Computed values

- WMgSrBaO6 (No. 216): HSE06 computed band gap 4.41 eV
- ZnLiRbTe2 (No. 119): DD-r²SCANH with spin-orbit coupling computed band gap 2.82 eV
- Zn2MgS3 (No. 36), start: r²SCAN: GW (G₀W₀@r²SCAN) computed band gap 4.28 eV
- Be2MgTe3 (No. 9): r²SCAN+rVV10 computed band gap 2.38 eV
- Ru8Zn2Bi6O27 (No. 5): r²SCAN computed band gap 0.00 eV
- MgZn3S4 (P-43m): DD-RSH-CAM with spin-orbit coupling computed band gap 4.39 eV; vs expt.: Zn0.75Mg0.25S (alloy, P63mc): band gap = 3.95 eV (film, 300 K, optical transmission)
- Li2CdO2 (P-3m1): HSE06 computed band gap 3.61 eV
- LiMgP (P-43m): HSE06 computed band gap 2.28 eV; vs expt.: LiMgP (cubic MgAgAs type (C1b, half-Heusler), F-43m): band gap = 2.3 eV (powder, 300 K, UV-Vis diffuse reflectance)
- Zn4KSb3O12 (No. 146): DD-r²SCANH with spin-orbit coupling computed band gap 4.95 eV
- Sn4BaO9 (No. 150): HSE06 computed band gap 3.70 eV
- AlGa7P8 (No. 216): G0W0 with spin-orbit coupling computed band gap 2.38 eV
- Be4Ni5Mg (No. 123): r²SCAN computed band gap 0.00 eV
- BaMn2Ru4O11 (C2/c): HSE06 computed band gap 0.09 eV
- CdBaSbF (No. 129): DD-r²SCANH with spin-orbit coupling computed band gap 0.89 eV
- celestine (SrSO4) (Pnma): HSE06 computed band gap 8.21 eV
- Ta2Ba4O9 (No. 165): HSE06 computed band gap 5.22 eV
- Zn4SeS3 (No. 215): r²SCAN+rVV10 computed band gap 2.40 eV
- Mg3V2O8 (R-3m): HSE06 computed band gap 4.98 eV; vs expt.: Mg3V2O8 (Cmce): optical gap = 3.85 eV (fundamental absorption boundary, optical absorption)
- Au3Ho3Sb4 (No. 220): HSE06 (remark: 4f levels left out) computed band gap 0.96 eV
- CsCl-type PdSc: r²SCAN computed band gap 0.00 eV; vs expt.: band gap = 0 eV (CsCl type, a metal, no gap)
- MoMg2O4 (No. 91): r²SCAN+U computed band gap 1.75 eV
- Gd2NaTe3 (No. 12): HSE06 computed band gap 0.00 eV
- GaInSe3 (No. 169): HSE06 computed band gap 2.33 eV
- LaBa3O4 (No. 12): r²SCAN+rVV10 computed band gap 0.00 eV